DFT results

2H ε-GaSe
functional: PBE+D3
formation energy per atom: -0.63 eV per atom
lab value: formation enthalpy = -159 kJ/mol (298 K)

Li4Fe4As3Bi (space group P4mm, #99), ferromagnetic configuration
functional: rVV10
remark: doubtful: it includes the strain energy of another functional's geometry
formation energy per atom: -0.24 eV per atom